| formula | space group | system | expt. | theory | remark | result |
|---|---|---|---|---|---|---|
| xenotime-type scandium phosphate | - | +2.4% uniaxial strain along [100], other dimensions held | - | MACE-MPA-0 (machine-learned potential) | - | energy relative to the unstrained cell 4.025 meV/atom; uniaxial stress, positive in tension 4.641 GPa |
| In2SbAsS6Se2 | P1, No. 1 | - | - | DFT-PBEsol | doubtful | mean electron effective mass 0.29 m_e |
| RbKSrCr2O8 | R3m, No. 160 | +4.5% biaxial strain in the (0001) plane | - | DFT-PBEsol | - | energy relative to the unstrained cell 12.69 meV/atom; mean in-plane stress, positive in tension 2.757 GPa |
| K2BaMnV2O8 | P-3m1, No. 164 | - | a = 5.734, c = 7.386 Å (293 K, diffraction) | DFT-HSE06 | - | lattice constant a 5.727 Å; lattice constant c 7.382 Å; density 3.962 g/cm³; mean distance to the nearest neighbour 1.939 Å |
| Sr3LaRuZnO8 | Amm2 | -1.6% biaxial strain in the (100) plane | - | DFT-HSE06 | - | largest spin moment on one atom 2.109 μB |
| Ta2MoPd9 | P4/mmm, No. 123 | - | - | DFT-PBEsol | - | net magnetic moment 0.32 μB/atom |
| Ta3W13 | Amm2, No. 38 | at 2.5 GPa | - | DFT-r2SCAN | - | volume 16.2 Å³/atom |
| Ta2W3Ge | Cmmm, No. 65 | - | - | BEEF-vdW | - | density of states within about 0.2 eV of the Fermi level 0.544 states/eV per atom |
| Hg3PdGa2Al3 | P-62m, No. 189 | - | - | PET-MAD-S 1.6 (machine-learned potential) | - | elastic constant C11 86.33 GPa; elastic constant C12 78.46 GPa; elastic constant C13 64.37 GPa; elastic constant C33 83.25 GPa; elastic constant C44 -6.72 GPa |
| Pd5Zn3 | Cmmm, No. 65 | +3% biaxial strain in the (010) plane | - | DFT-PBEsol | - | density of states within about 0.2 eV of the Fermi level 0.401 states/eV per atom; energy relative to the unstrained cell 14.40 meV/atom; mean in-plane stress, positive in tension 5.175 GPa |
| NaGaTe2 | I4/mcm, No. 140 | - | - | DFT-PBEsol | - | bulk modulus 26 GPa |
| ZrTa3C4 | C2/m | - | - | DFT-PBEsol | - | density of states within about 0.2 eV of the Fermi level 0.295 states/eV per atom |
| Na2TlCl5 | I4mm, No. 107 | - | - | DFT-HSE06 | doubtful: two programs disagree under PBEsol | volume 42.8 Å³/atom |
| P3Cl14Br | I4/m, No. 87 | - | - | DFT-r2SCAN | - | mean electron effective mass 0.83 m_e |
| Ba4SrCdN2Bi2 | Cmmm, No. 65 | - | - | DFT-r2SCAN | - | theoretical smallest direct gap 0.191 eV |
| La5Ag4Sn | P4/mmm, No. 123 | +1.12% shear strain between [110] and [001] | - | BLYP | - | density of states within about 0.2 eV of the Fermi level 1.166 states/eV per atom; energy relative to the unstrained cell 0.163 meV/atom; shear stress 0.176 GPa |
| Ti4W5 | P-3m1, No. 164 | - | - | DFT-r2SCAN | - | density of states within about 0.2 eV of the Fermi level 1.176 states/eV per atom |
| BaYLiS3 | P21/m | - | - | AM05 | - | mean electron effective mass 0.47 m_e |
| ordered Mg0.5Zn0.5SnTe2 | Pmm2, No. 25 | - | - | DFT-r2SCAN | - | formation energy -0.35 eV/atom |
| bismuth vanadate | Cmcm, No. 63 | - | - | SCAN | - | median energy of the optical transitions 6.229 eV |
| Be2Si2P3Bi | C2, No. 5 | - | - | DFT-r2SCAN | - | formation energy -0.19 eV/atom |
| stishovite (silica) | P4_2/mnm, No. 136 | - | optical gap = 8.75 eV (single crystal, 290 K, optical absorption threshold) | PBE0 | - | theoretical smallest direct gap 8.530 eV |
| WCo3 | Pm-3n, No. 223 | no spin | - | v2-sregTM | - | density of states within about 0.2 eV of the Fermi level 2.166 states/eV per atom |
| T′-lanthanum cuprate | - | - | - | PBEsol+DMFT | - | largest lasting moment of a d shell in the paramagnet 0.153 μB; largest instantaneous moment of a d shell 0.729 μB; mass enhancement of the quasiparticles 1.456 |
| Al4CO4 | Cmc21 | - | - | r²SCAN+D4 | - | mean electron effective mass 0.40 m_e |
| Y3PdNiCuGa3 | P-6, No. 174 | - | - | DFT-PBEsol | - | formation energy -0.70 eV/atom |
| Ba2GeO2S2 | P2_1/m, No. 11 | - | - | DFT-HSE06 | - | theoretical band gap 4.02 eV |
| Pb2CdS3 | I4/mmm | +0.5% biaxial strain in the (110) plane | - | DFT (LDA) | - | theoretical band gap 0.00 eV |
| La2Mn2O5 | Pbam | +4.5% shear strain between [001] and [010] | - | DFT-HSE06 | - | largest spin moment on one atom 3.986 μB |
| titanium ditelluride | P6_3mc, No. 186 | - | - | DFT (LDA) | - | density of states within about 0.2 eV of the Fermi level 0.518 states/eV per atom |
| Hf2ZrTiSe8 | P2 | +1.6% biaxial strain in the (100) plane, other dimensions held | - | r²SCAN+D3(BJ) | - | theoretical band gap 0.46 eV |
| MoCoSi | Pnma, No. 62 | - | - | DFT (LDA) | doubtful: it includes the strain energy of another functional's geometry | formation energy -0.55 eV/atom |